Computed values

At the r²SCAN level, CaTiF5 [C2/c, monoclinic] shows a length of lattice vector a of 9.077 Å, a b of 6.605 Å, a unit-cell parameter c of 7.662 Å and an angle β between the conventional lattice vectors a and c of 114.8 degrees. When CaTiF5 (C2/c) is measured, b = 6.614 Å (single crystal, X-ray diffraction, on the paper's own axes).
At the GGA-PBEsol level, platinum substituting for palladium (Pt_Pd) (next to 12 Pd) in CoPd3 [P4/mmm, tetragonal] (substituted fraction x = 1/24) shows a length of lattice vector a of 2.695 Å, a unit-cell parameter c of 7.523 Å, a ⟨d⟩ from the doped site to its 12 NNs of 2.750 Å and a ΔV/V (per-atom volumes) of 0.107 %.
According to r²SCAN, indium substituting for silicon (In_Si) in V2Si2O7 [C2/m, monoclinic] (substituted fraction x = 1/6) has a length of lattice vector a of 6.207 Å, a b of 8.180 Å, a unit-cell parameter c of 4.937 Å, a ⟨d⟩ from the doped site to its 4 NNs of 2.029 Å and a ΔV/V (per-atom volumes) of 3.255 %.
According to GGA-PBEsol, a (110)-oriented film of Mg3Ir2Ag (approximately 11 Å thick, indexed in the unit cell of the ordered structure) has a length of lattice vector a of 4.489 Å, a b of 9.237 Å, an avg. NN distance rNN of 2.668 Å and a thickness d from the bottommost to the topmost atom of 9.261 Å.
According to HSE06, AgPbTeF [P4/nmm, tetragonal] has a length of lattice vector a of 4.279 Å, a unit-cell parameter c of 9.941 Å, a density ρ of 8.423 g/cm^3, an avg. NN distance rNN of 2.746 Å and an avg. distance from Ag to its 8 NNs of 2.966 Å.
At the r²SCAN level, gallium substituting for indium (Ga_In) in Y3Co3In [Cmcm, orthorhombic] (substituted fraction x = 1/6) shows a length of lattice vector a of 4.301 Å, a b of 10.11 Å, a unit-cell parameter c of 13.01 Å, a ⟨d⟩ from the doped site to its 4 NNs of 2.451 Å and a ΔV/V (per-atom volumes) of -0.667 %.
At the r²SCAN level, MgNi2Sb [Fm-3m, cubic] shows a length of lattice vector a of 6.110 Å. When it is measured, a = 6.05 Å (L2_1).
At the r²SCAN level, Al substituting for Ge (site 1 of 2) in CuInGe2O6 [R3] (1 in 8) shows a length of lattice vector a of 5.139 Å, a unit-cell parameter c of 13.13 Å, a ⟨d⟩ from the doped site to its 6 NNs of 1.938 Å and a ΔV/V (per-atom volumes) of -1.202 %.
At the GGA-PBEsol level, Co4NiCu [P-6, hexagonal] shows a length of lattice vector a of 4.258 Å and a unit-cell parameter c of 4.023 Å.
According to r²SCAN, Cu substituting for Au in BaAu2Sn [P63/mmc] (25% Cu) has a length of lattice vector a of 4.686 Å, a unit-cell parameter c of 11.53 Å, a ⟨d⟩ from the doped site to its 10 NNs of 3.118 Å and a ΔV/V (per-atom volumes) of -1.608 %.
According to r²SCAN, Nb5Si4 [P6_3/mcm, hexagonal] has a length of lattice vector a of 7.821 Å and a unit-cell parameter c of 5.325 Å.
At the GGA-PBEsol level, Bi2Sn3As6 [Cm, monoclinic] shows a length of lattice vector a of 7.121 Å, a b of 4.108 Å and a unit-cell parameter c of 18.61 Å.
According to r²SCAN, Mn4GeS8 [F-43m, cubic] has a length of lattice vector a of 9.978 Å, a density ρ of 3.670 g/cm^3, an avg. NN distance rNN of 2.341 Å and a shortest nearest-neighbor distance of 2.305 Å.
At the r²SCAN level, gallium substituting for aluminum (Ga_Al) in Sc9ZrAl2 [P4/mmm, tetragonal] (substituted fraction x = 1/4) shows a length of lattice vector a of 4.451 Å, a unit-cell parameter c of 13.62 Å, a ⟨d⟩ from the doped site to its 12 NNs of 3.146 Å and a ΔV/V (per-atom volumes) of -0.510 %.
According to GGA-PBEsol, antimony substituting for germanium (Sb_Ge) in inverse Heusler Mn2CoGe [F-43m, cubic] (substituted fraction x = 1/8) (remark: doubtful) has a length of lattice vector a of 5.682 Å, a ⟨d⟩ from the doped site to its 8 NNs of 2.528 Å and a ΔV/V (per-atom volumes) of 1.822 %.
According to r²SCAN, IrCoGe2 [Fm-3m, cubic] has a length of lattice vector a of 6.030 Å.
At the r²SCAN level, sulfur substituting for phosphorus (S_P) (next to 2 Ga and 2 In) in InGaPAs [Pmm2, orthorhombic] (substituted fraction x = 1/8) shows a length of lattice vector a of 4.102 Å, a b of 4.092 Å, a unit-cell parameter c of 11.62 Å, a ⟨d⟩ from the doped site to its 4 NNs of 2.567 Å and a ΔV/V (per-atom volumes) of 0.962 %.
At the r²SCAN level, FeCo4Pd3Pt3Cu [Pm, monoclinic] (remark: doubtful: the k-mesh, or the interpolation on it, may be too coarse) shows a length of lattice vector a of 5.456 Å and a b of 2.720 Å.
At the r²SCAN level, W substituting for Nb in Hf3NbMo2N6 [R3] (1 in 4) shows a length of lattice vector a of 5.148 Å, a unit-cell parameter c of 17.33 Å, a ⟨d⟩ from the doped site to its 6 NNs of 2.211 Å and a ΔV/V (per-atom volumes) of -0.384 %.
According to r²SCAN, germanium substituting for silicon (Ge_Si) in TiRuSi [Pnma, orthorhombic] (substituted fraction x = 1/8) has a length of lattice vector a of 6.123 Å, a b of 3.981 Å, a unit-cell parameter c of 7.141 Å, a ⟨d⟩ from the doped site to its 9 NNs of 2.621 Å and a ΔV/V (per-atom volumes) of 0.605 %.
According to GGA-PBEsol, Co3GaAl2 [P4/mmm, tetragonal] has a length of lattice vector a of 2.830 Å, a unit-cell parameter c of 8.471 Å, a density ρ of 7.353 g/cm^3, an avg. NN distance rNN of 2.447 Å and a shortest nearest-neighbor distance of 2.445 Å.
At the HSE06+D3 level, Hf4ZrS8Te2 [C2/m] shows a length of lattice vector a of 22.34 Å, a b of 3.698 Å, a unit-cell parameter c of 9.370 Å, a density ρ of 5.765 g/cm^3, an avg. NN distance rNN of 2.563 Å and an angle β between the conventional lattice vectors a and c of 101.5 degrees.
At the GGA-PBEsol level, oxygen substituting for fluorine (O_F) in SrPdF6 [R-3m, rhombohedral] (substituted fraction x = 1/24) shows a length of lattice vector a of 7.236 Å, a unit-cell parameter c of 6.895 Å, a d_avg (doped site to nearest atom) of 1.843 Å and a ΔV/V (per-atom volumes) of -0.092 %.
According to r²SCAN, Ti2GeSi3 [Pmm2, orthorhombic] has a length of lattice vector a of 2.981 Å, a b of 3.434 Å, a unit-cell parameter c of 8.474 Å, a density ρ of 4.836 g/cm^3, an avg. NN distance rNN of 2.657 Å and a shortest nearest-neighbor distance of 2.628 Å.